Computed values

formula; symmetry; theory; result; lab value
TiNb3Mo4; Pmmm; r²SCAN; "elastic constant (C44) 94.0 GPa; elastic constant (C55) 43.0 GPa; elastic constant (C66) 32.5 GPa"; -
PdNb2Si2; C2/m; r²SCAN; "elastic constant (C44) 119 GPa; elastic constant (C55) 90.4 GPa; elastic constant (C66) 104 GPa; elastic constant (C15) 28.0 GPa; elastic constant (C25) -2.9 GPa; elastic constant (C35) -3.2 GPa"; -
EuLiPSe4; Ama2; r2SCAN+rVV10; "elastic constant (C11) 65.3 GPa; elastic constant (C12) 19.7 GPa; elastic constant (C13) 20.8 GPa; elastic constant (C22) 59.3 GPa; elastic constant (C23) 17.4 GPa; elastic constant (C33) 37.4 GPa"; -
Nb6PtAu; Pm-3; r²SCAN; "elastic constant (C11) 383 GPa; elastic constant (C12) 117 GPa; elastic constant (C44) 57.6 GPa"; -
C12H11NO2S; P-1; r2SCAN+rVV10; "elastic constant (C44) 7.9 GPa; elastic constant (C55) 10.8 GPa; elastic constant (C66) 1.7 GPa; elastic constant (C14) 0.9 GPa; elastic constant (C15) 1.1 GPa; elastic constant (C16) 0.7 GPa"; -
Ba4Rh2AgZn; P-6m2; r2SCAN+rVV10; "elastic constant (C11) 49.6 GPa; elastic constant (C12) 36.2 GPa; elastic constant (C13) 6.2 GPa; elastic constant (C33) 24.2 GPa; elastic constant (C44) 1.3 GPa"; -
La8GeSb5; I-4; r2SCAN+rVV10; "elastic constant (C11) 112 GPa; elastic constant (C12) 36.7 GPa; elastic constant (C13) 31.2 GPa; elastic constant (C33) 105 GPa; elastic constant (C44) 23.5 GPa; elastic constant (C66) 25.6 GPa"; -
NH4BF4; Pnma; r2SCAN+rVV10; "elastic constant (C44) 9.0 GPa; elastic constant (C55) 16.0 GPa; elastic constant (C66) 13.7 GPa"; -
Sc4Rh5Ga; P4/mmm; r²SCAN; "elastic constant (C11) 252 GPa; elastic constant (C12) 121 GPa; elastic constant (C13) 105 GPa; elastic constant (C33) 276 GPa; elastic constant (C44) 62.0 GPa; elastic constant (C66) 70.3 GPa"; -
Mn3VNb2; P63/mmc; r²SCAN; "elastic constant (C11) 247 GPa; elastic constant (C12) 57.3 GPa; elastic constant (C13) 93.6 GPa; elastic constant (C33) 221 GPa; elastic constant (C44) 80.0 GPa"; -
Al3Ru4Si; R-3m; r²SCAN; "elastic constant (C11) 408 GPa; elastic constant (C12) 159 GPa; elastic constant (C13) 147 GPa; elastic constant (C33) 421 GPa; elastic constant (C44) 121 GPa; elastic constant (C14) -4.7 GPa"; -
PdRhIrS4; Imma; r²SCAN; "elastic constant (C11) 161 GPa; elastic constant (C12) 106 GPa; elastic constant (C13) 123 GPa; elastic constant (C22) 184 GPa; elastic constant (C23) 123 GPa; elastic constant (C33) 127 GPa"; -
monticellite (calcium magnesium orthosilicate); Pnma; r²SCAN; "elastic constant (C11) 156 GPa; elastic constant (C12) 80.4 GPa; elastic constant (C13) 61.3 GPa; elastic constant (C22) 189 GPa; elastic constant (C23) 73.5 GPa; elastic constant (C33) 232 GPa"; -
PdC4N2H6Br2; P21/c; r2SCAN+rVV10; elastic constant (C46) -0.6 GPa; -
LaBaI4; C2/c; r2SCAN+rVV10; elastic constant (C46) -0.7 GPa; -
C3H8Cl5N2NaO2Os; P-1; r2SCAN+rVV10; "elastic constant (C45) 0.7 GPa; elastic constant (C46) -0.1 GPa; elastic constant (C56) 0.1 GPa"; -
AlMg2La8; C2/m; r²SCAN; "elastic constant (C44) 18.0 GPa; elastic constant (C55) 11.5 GPa; elastic constant (C66) 16.6 GPa; elastic constant (C15) -4.8 GPa; elastic constant (C25) 7.8 GPa; elastic constant (C35) -2.8 GPa"; -
ScMgAuGa; F-43m; r²SCAN; "elastic constant (C11) 111 GPa; elastic constant (C12) 79.6 GPa; elastic constant (C44) 59.9 GPa"; -
FeLaGe2O7; P21/c; r2SCAN+U; elastic constant (C46) -3.4 GPa; -
C10H12N4OS; P-1; r2SCAN+rVV10; "elastic constant (C45) -5.6 GPa; elastic constant (C46) -7.5 GPa; elastic constant (C56) 2.4 GPa"; -
TiCrPd6; P4/mmm; r²SCAN; "elastic constant (C11) 219 GPa; elastic constant (C12) 158 GPa; elastic constant (C13) 150 GPa; elastic constant (C33) 222 GPa; elastic constant (C44) 97.5 GPa; elastic constant (C66) 110 GPa"; -
LiInP2O7 (lithium indium diphosphate); P21; r²SCAN; "elastic constant (C11) 115 GPa; elastic constant (C12) 39.3 GPa; elastic constant (C13) 46.7 GPa; elastic constant (C22) 112 GPa; elastic constant (C23) 50.0 GPa; elastic constant (C33) 117 GPa"; -
YC (yttrium monocarbide); C2/m; r2SCAN+rVV10; "elastic constant (C11) 68.7 GPa; elastic constant (C12) 42.9 GPa; elastic constant (C13) 33.7 GPa; elastic constant (C22) 191 GPa; elastic constant (C23) 14.3 GPa; elastic constant (C33) 254 GPa"; -
ZrP2S8; P-4n2; r2SCAN+rVV10; "elastic constant (C11) 46.9 GPa; elastic constant (C12) 17.9 GPa; elastic constant (C13) 8.5 GPa; elastic constant (C33) 18.7 GPa; elastic constant (C44) 2.7 GPa; elastic constant (C66) 11.8 GPa"; -
Ag3GeP7; P21/m; r²SCAN; "elastic constant (C44) 29.0 GPa; elastic constant (C55) 24.7 GPa; elastic constant (C66) 48.6 GPa; elastic constant (C15) 13.4 GPa; elastic constant (C25) -11.3 GPa; elastic constant (C35) 4.1 GPa"; -
Mg2SiS4; I-42m; r²SCAN; "elastic constant (C11) 59.9 GPa; elastic constant (C12) 25.3 GPa; elastic constant (C13) 34.3 GPa; elastic constant (C33) 45.2 GPa; elastic constant (C44) 24.8 GPa; elastic constant (C66) 17.4 GPa"; -
La4GeAs2S; P2/m; r2SCAN+rVV10; elastic constant (C46) 17.5 GPa; -
FeSnWO6; C2/c; r2SCAN+U; elastic constant (C46) -1.3 GPa; -
LaRu4Sb12; Im-3; r²SCAN; "elastic constant (C11) 208 GPa; elastic constant (C12) 51.9 GPa; elastic constant (C44) 45.4 GPa"; C11 = 167.6 GPa (single crystal, 77 K, ultrasound)
Ti9O17; P-1; r2SCAN+U; "elastic constant (C24) 15.0 GPa; elastic constant (C25) 8.2 GPa; elastic constant (C26) -4.6 GPa; elastic constant (C34) 11.5 GPa; elastic constant (C35) 4.5 GPa; elastic constant (C36) 18.7 GPa"; -
ordered Cs0.5K0.5YbP; P4mm; r2SCAN+rVV10; "elastic constant (C11) 49.9 GPa; elastic constant (C12) 8.5 GPa; elastic constant (C13) 18.7 GPa; elastic constant (C33) 40.5 GPa; elastic constant (C44) 3.9 GPa; elastic constant (C66) 22.5 GPa"; -
RbF4; P1; r²SCAN; "elastic constant (C24) -1.7 GPa; elastic constant (C25) -2.9 GPa; elastic constant (C26) -3.8 GPa; elastic constant (C34) -0.7 GPa; elastic constant (C35) -1.4 GPa; elastic constant (C36) 3.7 GPa"; -